{"formula": "GaInO₃", "sg": "R32, No. 155", "case": "R3-type order, 75% pairs of dissimilar atoms", "xc": "PBE", "energy per atom referenced to the R-3 atomic arrangement [meV atom⁻¹]": 18.91}
{"formula": "LiF", "sg": "I4/mmm, No. 139", "xc": "LDA", "calculated lowest direct bandgap [eV]": 6.913, "experimental value": "LiF (Fm-3m): band gap = 14.2 eV (single crystal, direct)"}
{"formula": "NiInSn2", "sg": "P-6m2", "xc": "MACE-MPA-0 (machine-learned potential)", "minimum optical phonon frequency ω_min at the Γ point (imaginary modes negative) [cm-1]": 48.45}
{"formula": "CdSnTe₂", "sg": "R3m, No. 160", "case": "strained +1.5% in shear between [1-100] and [11-20]", "xc": "PET-OMat-S+D3(BJ) (machine-learned potential)", "strain energy [meV atom⁻¹]": 0.245, "τ_shear [GPa]": 0.140}
{"formula": "YGaInN3", "sg": "Cm", "xc": "PET-OMAD-S (machine-learned potential)", "remark": "without LO-TO splitting", "highest-frequency Γ mode without LO–TO splitting [cm-1]": 618}
{"formula": "CuZr₂Se₄", "sg": "Fd-3m, No. 227", "xc": "PET-OMAD-S (machine-learned potential)", "formation energy from the elements [eV/atom]": -1.11}
{"formula": "GeO₂", "sg": "C222₁, No. 20", "xc": "r2SCAN", "volume [Å³ per atom]": 16.3, "experimental value": "GeO2 (P42/mnm): volume = 9.26 Å³/atom (diffraction)"}
{"formula": "CrMo₂N₃", "sg": "R-3c, No. 167", "xc": "MACE-MPA-0 (machine-learned potential)", "volume [Å³ per atom]": 9.4}